Calculated properties

Na2Ta4O11 (space group R-3c), using the r²SCAN-relaxed structure by G0W0 from r2SCAN → calculated energy gap 5.4 eV [experiment: band gap 4.3 eV (powder)]
cadmium antimonide (space group Pbca) by HSEsol → bulk modulus B0 51 GPa